Relaxed structures from a DFT study of interstitial Mo in PbSe (Fm-3m)

They can include metastable forms and reference structures, such as a clean host or a free molecule. Learned potentials proposed many of the starting structures, and made any amorphous part.

A periodic cell (MoPb64Se64, charge +3, atomic moments summing to 2.5 μB), relaxed in r2SCAN+rVV10:
129
Lattice="-12.2813 0 12.2813 0 12.2813 12.2813 -12.2813 12.2813 0" pbc="T T T"
Pb -6.127 6.162 0.063
Se -9.214 9.225 3.028
Pb -3.075 0.002 3.077
Pb -6.128 3.064 3.068
Se -3.073 3.079 3.078
Pb -9.224 6.144 3.118
Se -6.143 6.152 3.116
Pb -6.142 9.22 3.112
Se -12.282 12.29 3.068
Pb -9.22 3.117 6.131
Pb -3.065 3.064 6.13
Pb -12.233 6.145 6.127
Pb -6.129 6.146 6.134
Se -9.232 6.192 6.119
Se -3.111 6.151 6.147
Pb -0.062 6.153 6.124
Se -12.323 9.225 6.137
Pb -9.236 9.245 6.116
Pb -3.106 9.217 6.146
Pb -6.14 12.231 6.148
Pb -12.3 12.295 6.123
Se -9.219 12.314 6.131
Pb -9.227 15.329 6.124
Se -12.275 15.374 6.142
Pb -6.16 0.058 6.167
Se -6.146 3.066 6.155
Pb -15.344 9.217 6.159
Se -6.177 9.22 6.19
Se -15.371 12.282 6.156
Pb -9.184 0.058 9.191
Pb -12.282 3.065 9.222
Se -9.196 3.067 9.205
Pb -6.128 3.124 9.223
Pb -9.216 6.148 9.222
Pb -15.287 6.163 9.224
Se -12.235 6.152 9.208
Se -6.113 6.202 9.238
Pb -3.115 6.152 9.22
Se -15.254 9.24 9.229
Pb -12.239 9.221 9.209
Se -9.161 9.221 9.174
Se -3.012 9.23 9.225
Pb -6.108 9.252 9.243
Pb -9.203 12.231 9.21
Pb -15.3 12.329 9.217
Se -12.254 12.281 9.208
Se -6.121 12.33 9.229
Se -18.397 12.408 9.235
Pb -12.328 15.295 9.208
Se -9.21 15.33 9.217
Pb -6.12 15.341 9.231
Se -15.346 15.382 9.214
Se -12.266 18.417 9.222
Pb -18.206 9.464 9.426
Pb -9.458 18.151 9.463
Se -9.204 6.149 12.239
Pb -6.13 6.152 12.235
Pb -9.204 9.216 12.245
Pb -12.273 0.002 12.276
Pb -15.343 3.077 12.289
Se -12.272 3.079 12.278
Pb -9.221 3.063 12.285
Pb -12.285 6.136 12.287
Se -15.354 6.157 12.277
Pb -21.473 9.216 12.288
Pb -15.303 9.221 12.329
Se -12.264 9.216 12.273
Se -6.126 9.229 12.339
Se -21.476 12.281 12.262
Pb -18.415 12.328 12.332
Se -15.344 12.292 12.287
Pb -12.287 12.29 12.291
Se -9.198 12.28 12.267
Pb -6.117 12.301 12.307
Se -3.06 12.294 12.291
Pb -15.335 15.345 12.297
Pb -9.207 15.292 12.331
Se -18.418 15.381 12.286
Se -12.274 15.36 12.279
Se -6.136 15.379 12.283
Se -15.355 18.437 12.277
Pb -12.329 18.428 12.331
Se -9.216 18.416 12.271
Pb -15.33 21.519 12.302
Se -12.259 21.496 12.271
Se -18.403 9.24 12.378
Pb -12.288 3.074 15.344
Pb -15.345 6.136 15.347
Pb -9.227 6.153 15.288
Pb -12.325 9.217 15.307
Se -9.219 9.233 15.272
Pb -21.509 12.295 15.331
Pb -15.341 12.29 15.344
Pb -9.212 12.324 15.305
Pb -18.424 15.295 15.305
Pb -12.296 15.343 15.337
Pb -15.301 18.428 15.303
Pb -12.299 21.513 15.334
Se -12.271 6.152 15.361
Se -15.359 9.216 15.368
Pb -6.154 9.222 15.353
Se -18.424 12.281 15.378
Se -12.279 12.289 15.354
Se -6.146 12.281 15.384
Se -21.49 15.373 15.357
Se -15.353 15.36 15.359
Se -9.208 15.376 15.353
Se -18.41 18.417 15.366
Se -12.271 18.433 15.361
Se -15.362 21.496 15.373
Pb -9.422 9.462 18.21
Pb -18.168 18.15 18.174
Se -12.36 9.233 18.414
Se -15.365 12.281 18.434
Pb -12.326 12.324 18.42
Se -9.224 12.395 18.408
Se -18.415 15.328 18.423
Pb -15.301 15.293 18.425
Se -12.279 15.376 18.424
Se -15.36 18.417 18.416
Se -21.553 18.514 18.36
Se -18.549 21.397 18.568
Mo -19.967 19.715 19.947
Se -21.345 21.397 21.365
Pb -12.279 9.221 21.479
Pb -15.325 12.301 21.515
Se -12.249 12.282 21.486
Se -15.349 15.379 21.496
Se -18.362 18.542 21.55

A periodic cell (MoPb64Se64, charge +5, atomic moments summing to 1 μB), relaxed in r2SCAN+rVV10:
129
Lattice="-12.2813 0 12.2813 0 12.2813 12.2813 -12.2813 12.2813 0" pbc="T T T"
Pb -6.151 6.137 0.082
Pb -9.211 9.204 0.07
Se -9.224 9.21 3.045
Se -3.078 3.065 3.065
Pb -0.013 3.059 3.057
Pb -9.227 6.124 3.107
Se -6.143 6.134 3.056
Pb -3.063 6.116 3.052
Pb -6.138 9.216 3.113
Se -12.289 12.279 3.062
Pb -6.157 0.078 6.143
Pb -9.23 3.111 6.118
Se -6.144 3.052 6.134
Pb -12.247 6.127 6.126
Pb -6.133 6.124 6.12
Se -3.063 6.133 6.134
Pb -0.088 6.138 6.137
Pb -15.286 9.203 6.14
Se -12.308 9.21 6.128
Pb -9.232 9.223 6.117
Pb -3.122 9.213 6.126
Pb -6.141 12.228 6.128
Se -15.382 12.259 6.144
Pb -12.312 12.295 6.107
Se -9.225 12.29 6.127
Pb -15.338 15.33 6.115
Pb -9.213 15.273 6.134
Se -12.267 15.366 6.14
Se -9.195 6.16 6.157
Se -6.174 9.187 6.162
Pb -9.208 0.075 9.196
Se -9.218 3.049 9.205
Pb -6.133 3.111 9.22
Pb -15.279 6.137 9.202
Se -12.303 6.134 9.207
Pb -9.236 6.12 9.222
Pb -3.118 6.124 9.215
Se -6.171 6.16 9.186
Se -15.286 9.217 9.218
Pb -12.24 9.214 9.211
Se -9.189 9.186 9.178
Pb -6.13 9.224 9.223
Se -3.054 9.209 9.211
Pb -0.079 9.203 9.198
Pb -9.224 12.226 9.21
Se -18.411 12.344 9.22
Pb -15.299 12.334 9.21
Se -12.269 12.263 9.196
Se -6.14 12.289 9.212
Pb -12.345 15.29 9.204
Se -9.229 15.283 9.215
Pb -6.148 15.27 9.204
Se -15.37 15.361 9.201
Se -12.35 18.407 9.215
Pb -18.14 9.492 9.491
Pb -9.498 18.128 9.487
Pb -6.138 6.126 12.236
Pb -9.225 9.213 12.226
Se -12.286 3.067 12.274
Se -15.375 6.144 12.26
Pb -12.301 6.116 12.288
Se -9.22 6.133 12.288
Se -18.414 9.218 12.343
Pb -15.297 9.211 12.336
Se -12.271 9.203 12.259
Se -6.14 9.211 12.295
Se -21.489 12.26 12.252
Pb -18.42 12.333 12.334
Se -15.358 12.275 12.274
Pb -12.303 12.292 12.286
Se -9.209 12.264 12.256
Pb -6.122 12.293 12.296
Se -3.075 12.279 12.277
Pb -0.009 12.279 12.275
Pb -21.518 15.331 12.292
Pb -15.34 15.329 12.292
Pb -9.219 15.29 12.329
Pb -3.07 15.34 12.28
Se -18.432 15.362 12.264
Se -12.284 15.352 12.272
Se -6.152 15.366 12.258
Se -15.372 18.423 12.262
Pb -12.343 18.413 12.329
Se -9.228 18.408 12.337
Pb -15.335 21.51 12.299
Se -12.265 21.481 12.254
Pb -9.212 6.138 15.266
Pb -12.348 9.211 15.285
Se -9.23 9.22 15.277
Pb -6.152 9.204 15.273
Pb -21.524 12.295 15.322
Pb -15.346 12.292 15.33
Se -12.287 12.276 15.345
Pb -9.227 12.333 15.285
Pb -3.075 12.278 15.342
Pb -18.427 15.292 15.291
Se -15.36 15.35 15.348
Pb -12.306 15.332 15.327
Pb -6.128 15.331 15.328
Se -18.414 18.408 15.285
Pb -15.303 18.414 15.292
Pb -12.311 21.511 15.322
Se -12.269 6.145 15.363
Se -15.373 9.202 15.36
Se -18.436 12.265 15.363
Se -6.157 12.26 15.369
Se -21.492 15.365 15.362
Se -9.212 15.361 15.355
Se -12.272 18.424 15.359
Se -15.379 21.48 15.367
Pb -9.501 9.49 18.127
Pb -18.148 18.131 18.135
Se -12.356 9.219 18.403
Se -15.376 12.263 18.423
Pb -12.347 12.334 18.406
Se -9.233 12.343 18.4
Se -18.413 15.282 18.405
Pb -15.3 15.29 18.414
Se -12.273 15.362 18.42
Se -15.295 18.407 18.406
Se -21.395 18.521 18.513
Se -18.542 21.383 18.525
Mo -19.964 19.947 19.958
Se -18.531 18.521 21.393
Se -21.381 21.388 21.383
Pb -15.336 12.294 21.51
Se -12.264 12.259 21.477
Pb -12.306 15.331 21.503
Se -15.375 15.364 21.481

A periodic cell (MoPb64Se64, charge +4, atomic moments summing to 1.7 μB), relaxed in r2SCAN+rVV10:
129
Lattice="-12.2813 0 12.2813 0 12.2813 12.2813 -12.2813 12.2813 0" pbc="T T T"
Pb -12.285 12.283 0.066
Se -3.088 3.088 3.073
Pb -3.088 6.069 3.074
Se -6.142 6.158 3.081
Se -9.21 9.202 3.081
Pb -6.223 9.209 3.077
Se -12.335 12.255 3.126
Pb -9.276 12.283 3.075
Pb -12.288 15.301 3.078
Se -6.133 3.063 6.138
Pb -6.204 6.082 6.145
Se -9.224 6.159 6.146
Se -12.291 9.237 6.136
Se -15.325 12.277 6.118
Pb -6.208 12.28 6.141
Pb -9.161 3.128 6.153
Se -3.088 6.105 6.159
Pb -12.275 6.187 6.165
Pb -15.371 9.207 6.165
Pb -9.267 9.205 6.157
Se -6.18 9.199 6.17
Pb -18.379 12.295 6.161
Pb -12.261 12.304 6.183
Se -9.199 12.283 6.16
Pb -15.365 15.3 6.154
Se -12.283 15.367 6.16
Pb -9.201 15.365 6.171
Pb -12.285 18.349 6.157
Pb -3.357 8.928 6.43
Se -9.217 3.068 9.221
Pb -6.161 3.082 9.228
Pb -9.206 6.126 9.235
Se -6.144 6.142 9.214
Se -12.291 6.155 9.217
Se -15.358 9.213 9.225
Pb -12.28 9.203 9.185
Se -9.233 9.216 9.204
Se -18.417 12.276 9.209
Pb -15.37 12.296 9.172
Pb -9.2 12.299 9.248
Se -6.125 12.275 9.198
Se -15.35 15.345 9.203
Pb -12.266 15.362 9.245
Se -9.215 15.35 9.223
Pb -6.148 15.352 9.216
Se -12.291 18.441 9.212
Pb -9.212 18.417 9.225
Pb -12.285 3.122 9.282
Pb -6.208 9.208 9.279
Se -3.096 9.201 9.256
Pb -21.449 12.281 9.281
Se -12.285 12.282 9.27
Pb -3.07 12.28 9.28
Pb -15.358 18.364 9.273
Pb -12.286 21.493 9.296
Pb -12.29 6.078 12.246
Pb -15.357 9.22 12.21
Se -12.272 9.194 12.237
Pb -9.164 9.202 12.237
Pb -18.49 12.281 12.24
Se -15.374 12.296 12.215
Pb -15.366 15.408 12.232
Se -12.3 3.054 12.307
Pb -9.214 3.075 12.281
Se -9.223 6.136 12.294
Pb -6.166 6.126 12.274
Se -15.356 6.162 12.302
Se -18.413 9.215 12.306
Se -6.132 9.216 12.306
Se -21.517 12.268 12.308
Pb -12.305 12.269 12.252
Se -9.245 12.268 12.318
Pb -6.177 12.3 12.272
Se -3.088 12.283 12.272
Se -18.432 15.349 12.287
Se -12.3 15.329 12.312
Pb -9.223 15.346 12.291
Se -6.153 15.35 12.285
Pb -3.102 15.366 12.269
Se -15.357 18.439 12.295
Pb -12.274 18.396 12.286
Se -9.222 18.416 12.292
Pb -6.156 18.417 12.281
Pb -15.367 21.486 12.34
Se -12.288 21.482 12.285
Pb -9.207 21.465 12.28
Pb -12.018 8.944 15.093
Pb -15.633 12.562 15.08
Se -9.161 9.196 15.346
Se -18.511 12.29 15.35
Pb -3.112 12.305 15.332
Se -15.373 15.424 15.347
Pb -6.176 15.36 15.334
Pb -9.216 18.395 15.343
Pb -15.378 18.469 15.344
Pb -12.274 21.469 15.346
Se -12.289 6.081 15.359
Se -15.279 9.303 15.429
Pb -9.179 12.269 15.377
Se -6.197 12.28 15.359
Se -21.517 15.336 15.37
Se -9.24 15.329 15.37
Pb -18.495 15.4 15.354
Pb -12.302 15.408 15.371
Pb -21.458 18.357 15.359
Se -18.429 18.434 15.362
Se -12.297 18.391 15.367
Pb -18.392 21.48 15.353
Se -15.34 21.521 15.367
Se -12.442 12.158 15.515
Mo -13.88 10.671 16.959
Se -15.261 12.217 18.335
Se -12.354 9.3 18.357
Se -9.141 12.296 18.448
Se -18.409 15.338 18.42
Pb -15.352 15.444 18.421
Se -12.274 15.421 18.446
Se -21.512 18.443 18.426
Pb -18.441 18.408 18.441
Se -15.356 18.429 18.427
Pb -21.416 21.499 18.43
Se -18.429 21.493 18.432
Pb -12.005 12.562 18.706
Se -15.349 15.338 21.479
Se -18.425 18.424 21.496
Pb -15.372 18.408 21.512
Se -21.514 21.496 21.486
Pb -18.442 21.473 21.515
Se -12.276 12.292 21.582

A periodic cell (MoPb64Se64, charge +3, atomic moments summing to 2.5 μB), relaxed in r2SCAN+rVV10:
129
Lattice="-12.2813 0 12.2813 0 12.2813 12.2813 -12.2813 12.2813 0" pbc="T T T"
Se -12.247 12.329 3.047
Pb -6.123 3.064 3.066
Se -3.121 3.078 3.078
Pb -0.022 3.101 3.092
Se -6.152 6.123 3.065
Pb -9.226 6.16 3.065
Pb -3.078 6.158 3.089
Pb -12.279 9.244 3.068
Se -9.21 9.178 3.062
Pb -6.123 9.196 3.087
Pb -15.301 12.283 3.066
Pb -9.187 12.252 3.087
Se -6.167 3.061 6.123
Se -9.218 6.115 6.127
Pb -6.141 6.135 6.139
Se -3.074 6.146 6.142
Pb -0.02 6.157 6.146
Se -12.276 9.228 6.131
Pb -9.194 9.187 6.138
Se -6.14 9.207 6.14
Se -15.336 12.291 6.123
Pb -12.285 12.283 6.076
Se -9.201 12.27 6.128
Pb -9.233 3.053 6.181
Pb -3.087 3.094 6.152
Pb -12.286 6.183 6.175
Pb -18.37 12.277 6.173
Se -12.295 15.359 6.181
Pb -15.396 12.278 9.146
Pb -9.202 12.256 9.149
Pb -12.285 3.067 9.243
Se -9.212 3.053 9.194
Pb -6.131 3.078 9.196
Se -12.278 6.13 9.223
Pb -9.199 6.131 9.194
Se -6.142 6.129 9.21
Pb -3.073 6.137 9.208
Se -15.35 9.209 9.211
Pb -12.281 9.153 9.151
Se -9.214 9.206 9.214
Pb -6.135 9.197 9.204
Se -3.07 9.21 9.21
Pb -0.015 9.196 9.194
Pb -21.48 12.26 9.242
Se -18.424 12.277 9.215
Se -12.285 12.268 9.153
Se -6.149 12.275 9.22
Se -15.34 15.344 9.23
Se -9.197 15.345 9.182
Pb -12.285 15.351 9.187
Se -12.278 18.404 9.221
Pb -12.54 12.029 12.005
Pb -8.959 15.602 12.017
Pb -15.306 3.068 12.286
Se -12.291 3.062 12.329
Pb -9.194 3.07 12.265
Se -15.342 6.124 12.285
Pb -12.283 6.089 12.279
Se -9.211 6.088 12.278
Pb -18.365 6.181 12.282
Pb -9.193 9.124 12.269
Pb -21.482 9.247 12.272
Se -18.428 9.209 12.285
Pb -15.395 9.152 12.283
Se -12.29 9.182 12.265
Se -6.144 9.207 12.282
Se -9.157 12.197 12.274
Se -21.488 12.262 12.296
Pb -18.465 12.264 12.262
Se -15.378 12.267 12.263
Pb -6.071 12.257 12.274
Se -3.038 12.278 12.269
Pb -0.014 12.257 12.262
Se -18.432 15.337 12.276
Pb -15.399 15.347 12.299
Se -6.131 15.352 12.257
Pb -18.41 18.413 12.268
Se -15.342 18.405 12.285
Se -9.197 18.421 12.265
Pb -12.283 18.46 12.293
Pb -15.35 21.475 12.267
Se -12.277 21.491 12.278
Se -12.271 15.333 12.425
Mo -10.646 13.742 13.621
Se -12.164 12.411 15.241
Se -15.34 9.232 15.346
Pb -12.269 9.203 15.344
Se -18.383 12.278 15.345
Pb -15.371 12.302 15.333
Se -21.545 15.319 15.347
Pb -18.456 15.349 15.35
Se -9.371 15.263 15.273
Pb -21.491 18.374 15.349
Se -18.432 18.412 15.345
Se -15.346 21.507 15.344
Se -12.283 6.184 15.352
Se -9.204 9.15 15.352
Se -6.071 12.272 15.355
Se -15.45 15.364 15.369
Pb -15.389 18.465 15.354
Se -12.291 18.507 15.36
Pb -18.37 21.443 15.352
Pb -8.966 12.045 15.601
Pb -12.494 15.559 15.572
Pb -15.348 9.214 18.418
Se -12.276 9.233 18.408
Pb -18.4 12.261 18.419
Se -15.327 12.291 18.397
Pb -21.498 15.346 18.37
Se -18.447 15.342 18.407
Se -21.498 18.402 18.411
Pb -18.412 18.425 18.427
Se -15.352 18.424 18.421
Se -18.424 21.489 18.419
Pb -15.358 21.482 18.426
Pb -12.263 12.302 18.452
Se -9.198 12.265 18.488
Pb -15.397 15.355 18.463
Se -12.304 15.366 18.523
Pb -21.492 21.436 18.458
Pb -18.368 15.344 21.432
Pb -21.494 18.459 21.429
Pb -15.356 12.263 21.465
Se -12.275 12.277 21.46
Se -15.345 15.342 21.513
Se -18.425 18.411 21.493
Pb -15.362 18.425 21.48
Se -21.497 21.483 21.499
Pb -18.408 21.469 21.478

A periodic cell (MoPb27Se27, charge +5, net moment 1 μB), relaxed in HSE06:
55
Lattice="9.2109 0 -9.2109 0 9.2109 -9.2109 9.2109 9.2109 0" pbc="T T T"
Se 9.184 9.203 -15.312
Se 12.3 12.531 -15.318
Se 15.148 15.162 -15.143
Mo 13.806 13.608 -13.806
Se 12.48 15.164 -12.454
Se 9.314 6.103 -12.275
Pb 12.262 6.141 -12.28
Se 12.325 9.143 -12.284
Pb 9.205 9.19 -12.289
Se 9.222 12.283 -12.259
Se 15.327 12.548 -12.28
Se 6.171 9.385 -12.23
Pb 6.421 6.477 -11.98
Pb 12.004 11.961 -12.007
Se 12.322 6.09 -9.296
Pb 12.239 9.162 -9.251
Se 9.214 3.051 -9.186
Pb 9.191 6.132 -9.206
Se 3.091 9.199 -9.221
Pb 6.11 9.188 -9.196
Se 9.222 9.177 -9.18
Pb 9.191 12.24 -9.209
Se 6.14 12.279 -9.179
Se 12.292 12.271 -9.213
Se 9.223 15.299 -9.178
Pb 12.23 15.348 -9.175
Pb 6.153 3.016 -9.096
Se 6.127 6.097 -9.093
Se 15.348 9.207 -9.143
Pb 11.974 6.455 -6.425
Pb 6.394 11.961 -6.395
Pb 9.075 3.014 -6.172
Se 2.996 6.202 -6.188
Pb 2.977 9.138 -6.212
Pb 9.15 9.162 -6.159
Pb 12.246 12.271 -6.154
Pb 9.223 15.352 -6.17
Se 6.097 3.013 -6.09
Pb 6.118 6.139 -6.141
Se 9.101 6.095 -6.08
Se 6.119 9.142 -6.077
Pb 15.294 9.214 -6.135
Se 12.266 9.358 -6.137
Se 9.188 12.274 -6.111
Se 3.1 3.014 -3.095
Pb 6.134 3.088 -3.056
Se 9.257 9.211 -3.053
Pb 12.266 9.216 -3.106
Pb 0.093 3.022 -3.037
Se 6.211 6.229 -2.986
Pb 9.159 6.157 -3.043
Pb 6.163 9.163 -3.028
Pb 3.013 3.008 -0.116
Pb 6.143 6.153 -0.033
Pb 9.176 9.174 -0.011

A periodic cell (MoPb27Se27, charge +4, net moment 2 μB), relaxed in HSE06:
55
Lattice="9.2109 0 -9.2109 0 9.2109 -9.2109 9.2109 9.2109 0" pbc="T T T"
Se 9.19 9.195 -15.314
Se 12.287 12.401 -15.33
Se 15.207 15.242 -15.163
Mo 13.782 13.662 -13.841
Se 12.46 15.237 -12.405
Se 9.315 6.113 -12.267
Pb 9.2 9.188 -12.291
Se 12.322 9.171 -12.277
Se 9.23 12.28 -12.255
Se 15.327 12.505 -12.282
Pb 15.367 9.192 -12.245
Se 6.174 9.358 -12.228
Pb 6.398 6.427 -12.001
Pb 12.033 12 -12.037
Se 12.316 6.102 -9.27
Se 9.211 3.055 -9.19
Pb 9.186 6.112 -9.213
Se 3.087 9.193 -9.213
Pb 6.106 9.187 -9.201
Se 9.22 9.177 -9.181
Pb 12.236 9.162 -9.247
Pb 9.186 12.234 -9.214
Se 6.145 12.276 -9.169
Se 12.276 12.264 -9.215
Se 9.223 15.306 -9.176
Pb 12.235 15.334 -9.201
Pb 6.127 3.032 -9.142
Se 6.134 6.11 -9.088
Se 15.35 9.203 -9.143
Pb 11.994 6.395 -6.401
Pb 6.367 11.998 -6.368
Pb 9.114 3.02 -6.158
Se 3.02 6.165 -6.169
Pb 2.99 9.149 -6.199
Pb 9.153 9.163 -6.162
Pb 9.198 15.336 -6.165
Se 6.093 3.045 -6.089
Pb 6.097 6.125 -6.127
Se 9.128 6.105 -6.085
Se 6.125 9.175 -6.082
Pb 15.295 9.213 -6.131
Se 12.264 9.296 -6.138
Se 9.185 12.267 -6.126
Pb 12.261 12.276 -6.139
Pb 0.047 3.032 -3.062
Se 3.1 3.043 -3.098
Pb 6.116 3.092 -3.073
Pb 3.062 6.126 -3.09
Se 9.258 9.205 -3.051
Pb 12.269 9.212 -3.104
Pb 9.179 6.149 -3.045
Se 6.206 6.229 -2.99
Pb 3.027 3.018 -0.078
Pb 6.142 6.144 -0.011
Pb 9.175 9.184 -0.012

A periodic cell (MoPb27Se27, charge +3, net moment 3 μB), relaxed in HSE06:
55
Lattice="9.2109 0 -9.2109 0 9.2109 -9.2109 9.2109 9.2109 0" pbc="T T T"
Se 12.177 12.455 -15.436
Pb 18.382 15.334 -15.368
Se 9.183 9.196 -15.31
Se 15.198 15.238 -15.158
Mo 13.81 13.529 -13.802
Se 12.459 15.237 -12.411
Se 9.32 6.129 -12.257
Pb 9.19 9.168 -12.298
Se 12.326 9.196 -12.273
Pb 15.369 9.21 -12.241
Se 6.187 9.371 -12.216
Se 9.289 12.268 -12.24
Se 15.456 12.503 -12.155
Pb 6.336 6.383 -12.065
Pb 12.051 11.998 -12.064
Se 12.308 6.115 -9.294
Se 12.281 12.26 -9.274
Pb 6.13 3.051 -9.165
Se 9.218 3.06 -9.183
Pb 9.183 6.115 -9.214
Pb 15.339 6.144 -9.201
Pb 12.233 9.144 -9.248
Se 3.092 9.194 -9.22
Pb 6.101 9.167 -9.21
Se 9.228 9.188 -9.174
Pb 9.191 12.244 -9.209
Se 9.225 15.326 -9.177
Pb 12.242 15.332 -9.228
Se 6.145 6.126 -9.084
Se 15.363 9.205 -9.131
Se 6.161 12.265 -9.114
Pb 12.043 6.338 -6.355
Pb 6.338 11.997 -6.348
Pb 9.147 3.034 -6.164
Se 3 6.189 -6.189
Pb 9.152 9.144 -6.166
Pb 2.97 9.18 -6.219
Pb 6.082 6.108 -6.121
Se 9.106 6.119 -6.095
Se 6.128 9.196 -6.078
Pb 15.273 9.193 -6.127
Se 12.262 9.326 -6.14
Se 9.127 12.264 -6.122
Pb 12.273 12.275 -6.128
Se 6.057 3.064 -6.048
Pb 0.023 3.053 -3.058
Se 3.143 3.064 -3.134
Pb 6.095 3.091 -3.095
Pb 3.068 6.11 -3.106
Pb 9.198 6.145 -3.058
Pb 12.275 9.193 -3.127
Se 6.219 6.236 -2.975
Se 9.271 9.206 -3.039
Pb 3.022 3.034 -0.043
Pb 9.171 9.17 -0.016

A periodic cell (MoPb27Se27, charge +2, net moment 4 μB), relaxed in HSE06:
55
Lattice="9.2109 0 -9.2109 0 9.2109 -9.2109 9.2109 9.2109 0" pbc="T T T"
Se 12.341 12.351 -15.413
Pb 15.338 18.397 -15.354
Se 9.215 9.191 -15.346
Se 15.243 15.169 -15.231
Mo 13.665 13.791 -13.657
Se 9.296 6.148 -12.284
Pb 9.191 9.194 -12.293
Se 6.172 9.294 -12.273
Se 12.3 9.286 -12.282
Se 9.254 12.284 -12.269
Se 15.42 12.359 -12.326
Se 12.29 15.497 -12.276
Pb 6.365 6.349 -12.057
Pb 12.034 12.051 -12.043
Se 12.294 6.146 -9.288
Se 6.147 12.265 -9.269
Se 12.281 12.279 -9.252
Se 9.218 3.064 -9.211
Pb 9.196 6.13 -9.201
Se 3.084 9.212 -9.224
Pb 6.137 9.197 -9.198
Se 9.219 9.198 -9.205
Pb 12.271 9.19 -9.208
Se 15.362 9.193 -9.202
Pb 15.38 12.243 -9.208
Pb 9.182 12.264 -9.192
Se 9.215 15.344 -9.206
Pb 12.258 15.372 -9.214
Se 6.148 6.122 -9.139
Pb 12.054 6.335 -6.367
Pb 6.294 12.059 -6.303
Se 6.17 2.978 -6.161
Pb 9.201 3.027 -6.182
Se 3.032 6.174 -6.157
Pb 3.044 9.207 -6.189
Pb 9.183 9.19 -6.159
Se 12.287 9.281 -6.16
Pb 9.223 15.331 -6.151
Pb 3.079 3.09 -6.125
Pb 6.104 6.077 -6.11
Se 9.145 6.12 -6.137
Se 6.147 9.085 -6.136
Se 9.276 12.265 -6.14
Pb 3.067 0.053 -3.089
Pb 0.012 3.065 -3.074
Pb 6.114 3.097 -3.092
Se 3.133 3.175 -3.127
Pb 3.105 6.14 -3.113
Pb 9.207 6.164 -3.054
Pb 6.169 9.211 -3.061
Se 9.237 9.214 -3.07
Se 6.166 6.182 -3.024
Pb 3.062 3.062 -0.022
Pb 6.144 6.126 -0.019
Pb 9.201 9.192 -0.007

A periodic cell (MoPb27Se27, charge +6), relaxed in HSE06:
55
Lattice="9.2109 0 -9.2109 0 9.2109 -9.2109 9.2109 9.2109 0" pbc="T T T"
Se 9.205 9.203 -15.347
Se 12.457 12.476 -15.202
Se 15.179 15.204 -15.188
Mo 13.827 13.789 -13.828
Se 12.48 15.205 -12.465
Se 15.204 12.489 -12.44
Se 9.321 6.123 -12.314
Se 12.321 9.101 -12.312
Pb 9.246 9.194 -12.287
Se 6.162 9.326 -12.284
Se 9.182 12.314 -12.295
Pb 6.194 12.252 -12.25
Pb 6.489 6.499 -11.958
Pb 11.981 11.915 -11.988
Se 12.325 6.112 -9.31
Pb 12.28 9.181 -9.255
Se 6.146 12.312 -9.261
Se 9.224 3.071 -9.22
Pb 3.053 6.143 -9.159
Pb 9.225 6.158 -9.222
Se 3.098 9.199 -9.242
Pb 6.159 9.192 -9.201
Se 9.226 9.187 -9.221
Se 15.352 9.206 -9.197
Pb 9.217 12.267 -9.225
Se 12.302 12.3 -9.183
Se 9.229 15.318 -9.218
Pb 9.215 18.399 -9.223
Pb 6.191 3.005 -9.108
Se 6.13 6.115 -9.129
Pb 11.959 6.487 -6.485
Pb 6.456 11.912 -6.459
Pb 6.154 0.024 -6.162
Se 6.158 3.004 -6.157
Pb 9.099 3.002 -6.194
Pb 6.165 6.118 -6.168
Pb 0.077 6.152 -6.179
Se 3.029 6.182 -6.2
Pb 3.027 9.082 -6.202
Pb 9.193 9.182 -6.167
Se 12.289 9.309 -6.158
Pb 12.246 12.236 -6.201
Se 9.132 6.115 -6.121
Se 6.134 9.094 -6.122
Se 9.262 12.303 -6.143
Pb 3.075 0.023 -3.084
Se 3.073 3.007 -3.076
Pb 3.067 6.126 -3.069
Pb 9.153 6.157 -3.059
Se 9.245 9.211 -3.092
Pb 0.122 3.014 -3.044
Se 6.209 6.2 -3.031
Pb 6.188 9.102 -3.043
Pb 3.034 3.004 -0.132
Pb 6.175 6.157 -0.083

A periodic cell (MoPb27Se27, charge +5, net moment 1 μB), relaxed in DD-RSH-CAM:
55
Lattice="9.2109 0 -9.2109 0 9.2109 -9.2109 9.2109 9.2109 0" pbc="T T T"
Se 9.182 9.204 -15.311
Se 12.291 12.518 -15.33
Se 15.164 15.171 -15.16
Mo 13.803 13.614 -13.808
Se 12.465 15.174 -12.437
Se 9.313 6.102 -12.274
Se 12.326 9.141 -12.286
Pb 9.205 9.189 -12.289
Se 9.226 12.285 -12.264
Se 15.336 12.541 -12.27
Se 6.17 9.385 -12.232
Pb 6.416 6.47 -11.985
Pb 12.01 11.963 -12.015
Se 12.321 6.085 -9.294
Se 9.214 3.052 -9.186
Pb 9.191 6.13 -9.205
Se 3.091 9.199 -9.223
Pb 6.11 9.186 -9.197
Se 9.221 9.179 -9.181
Pb 12.242 9.16 -9.249
Pb 9.191 12.242 -9.209
Se 6.135 12.282 -9.176
Se 12.295 12.272 -9.217
Se 9.224 15.299 -9.177
Pb 12.238 15.347 -9.192
Pb 6.153 3.018 -9.111
Se 6.127 6.094 -9.094
Se 15.344 9.208 -9.141
Pb 11.978 6.445 -6.42
Pb 6.387 11.961 -6.39
Pb 9.09 3.017 -6.169
Se 2.997 6.203 -6.188
Pb 2.98 9.155 -6.209
Pb 9.151 9.159 -6.156
Pb 12.246 12.28 -6.154
Pb 9.206 15.35 -6.163
Se 6.098 3.014 -6.091
Pb 6.11 6.131 -6.134
Se 9.102 6.091 -6.079
Se 6.117 9.14 -6.076
Pb 15.293 9.198 -6.131
Se 12.266 9.354 -6.139
Se 9.184 12.274 -6.108
Se 3.099 3.015 -3.093
Pb 6.134 3.099 -3.056
Pb 3.059 6.134 -3.077
Se 9.258 9.213 -3.057
Pb 12.27 9.2 -3.107
Pb 0.077 3.025 -3.038
Se 6.211 6.234 -2.987
Pb 9.175 6.157 -3.047
Pb 6.163 9.184 -3.028
Pb 3.015 3.009 -0.101
Pb 6.139 6.153 -0.019
Pb 9.176 9.174 -0.011
